{"compound": "wurtz-stannite Ag2CdSiS4", "system": "Mg substitutional on Ag (MgAg), sublattice concentration 1/8", "measured": "undoped Ag2CdSiS4 (Pmn21): band gap = 2.56 eV (powder, diffuse reflectance)", "method": "HSE06 hybrid DFT", "computed largest spacing between adjacent energy levels near the Fermi level [eV]": 2.060, "computed HOMO-LUMO gap [eV]": 0.000}